Simulation summary

According to LDA, rock-salt lead monoselenide [Fm-3m] (initial structure: rock salt) has a mean atomic volume of 28 Å³ per atom. Measurements on PbSe (Fm-3m) find a volume of 28.67 Å³/atom (298 K, diffraction).